Calculated properties

Compound & Symmetry & System & Theory & Remark & Result & lab value \\
\hline
Gd9Ti6NbO28 & Pm & - & r2SCAN & - & shear elastic modulus 81 GPa; elastic modulus 206 GPa & - \\
(11-3)-oriented V3B8 surface & C2/m & - & PBEsol & - & work function Φ 4.74 eV & - \\
Bi4Te & P-3m1 & - & r²SCAN+rVV10 & with spin-orbit coupling & signed distance to the hull of all other phases (positive above) 44 meV per atom & - \\
Ta2Mo4C3N3 & Pmm2 & - & r2SCAN & - & theoretical electronic band gap 0.00 eV & - \\
Sr2MgBi2 & Cmc21 & temperature: 300 & derived from AMSET without the carriers' screening of phonons (r²SCAN's bands fitted to HSE06's, with spin-orbit coupling), and from the phonons' Boltzmann equation (r²SCAN+rVV10) & - & maximum p-type thermoelectric figure of merit at 600 K (κL scaled from 300 K) 0.47 & - \\
GaAl2As3 & P3m1 & - & r2SCAN & - & theoretical electronic band gap 1.60 eV & - \\
(11-22)-oriented 4H-BaRuO3 surface & P6_3/mmc & - & r2SCAN & - & work function Φ 3.80 eV & - \\
Ba4SrFeOs2O12 & C2/m & - & r²SCAN+U & - & maximum atomic magnetic moment μ_max 3.86 μB; μ0M 0.00 T; abs(P(EF)) 0.00 %; magnetic energy difference ΔE = E_other − EFM (lowest-energy other order) -92 meV per magnetic atom & - \\
Cu2Pd3O8 & C2/m & - & a learned potential, on a structure that the potential relaxed and DFT didn't & - & V_MLIP (MLIP-relaxed geometry, not DFT-relaxed) 10.85 Å³ per atom; formation energy from a machine-learning potential on its own relaxed structure without DFT relaxation -0.478 eV atom⁻¹; ΔE_MLIP vs. competing phases (MLIP-relaxed, not DFT-relaxed) 65 meV per atom & - \\
Zn2TeS & Cm & - & r²SCAN+rVV10 & - & bulk modulus 64 GPa & - \\
TlYTe4 & P4/nbm & - & r²SCAN+rVV10 & - & electron effective mass in the lightest direction 0.26 m₀; electron effective mass in the heaviest direction 1.03 m₀; splitting between the lowest and next conduction bands at the conduction band minimum 0.40 eV; minimum energy separation to the next conduction band for states near the CBM 0.29 eV; absolute CBM offset between spin channels 0.00 eV; effective hole mass mh* along the direction of smallest mass 0.25 m₀ & - \\
Ga8Ge2As8H9Cl8F & P3m1 & - & r²SCAN with independent particles and HSE06's gap, at long wavelengths & - & IPA birefringence Δn(0) in the static limit 0.447; long-wavelength refractive index (IPA) 2.34 & - \\
LiPdH3 & R-3c & - & r2SCAN & - & formation energy -0.30 eV atom⁻¹ & - \\
Ag3SbTe4 & I-42m & - & r2SCAN & - & net magnetization 0.00 μB per atom & - \\
Pt2VO6 & C2/m & temperature: 300 & Boltzmann equation in the hybrid HSE06 & without scattering by spins & orientationally averaged κph at T = 300 K from the BTE with HSE06 force constants 38.06 W m⁻¹ K⁻¹ & - \\
PbGe2As2 & R-3m & - & optB86b-vdW & - & mean atomic volume 23.0 Å³ per atom & - \\
ZnZr4N6 & C2/m & - & PBEsol & - & ρ 6.05 g cm⁻³; signed distance to the hull of all other phases (positive above) 7 meV per atom & - \\
ZnGaAsS & R3m & - & r2SCAN & - & mean atomic volume 21.3 Å³ per atom & - \\
Th2Mn6CoNiP24 & R-3 & - & r2SCAN & - & ρ 5.63 g cm⁻³; signed distance to the hull of all other phases (positive above) 45 meV per atom; cohesive energy 4.12 eV atom⁻¹; N(EF) 0.10 per eV per atom & - \\
ZnBe3Te4 & P-43m & - & r²SCAN+rVV10 & - & shear elastic modulus 37 GPa; elastic modulus 91 GPa & - \\
ZnRh2O4 & Fd-3m & - & r²SCAN, at 300 K with vibrations & - & phonon-corrected volume V at 300 K from the r2SCAN meta-GGA 11.15 Å³ per atom & volume 11.12 Å³/atom (diffraction) \\
4H-AlN & - & - & HSE06 & - & theoretical direct gap Eg^dir 5.59 eV; ρ 3.28 g cm⁻³; signed distance to the hull of all other phases (positive above) 14 meV per atom & AlN (4H, P63mc): band gap 5.9 eV (film, 298 K, approximate value, epitaxial layer on 4H-SiC, reflectance spectra); AlN (wurtzite, P63mc): density 3.3 g/cm³ (298 K) \\
Cs5SnP3 & P2_1/c & - & r2SCAN & - & bulk modulus 18 GPa & - \\
(201)-oriented TaNbFeOsSb2 surface & Pmm2 & no spin & r2SCAN & may be polar & surface energy per unit area 2.19 J/m2 & - \\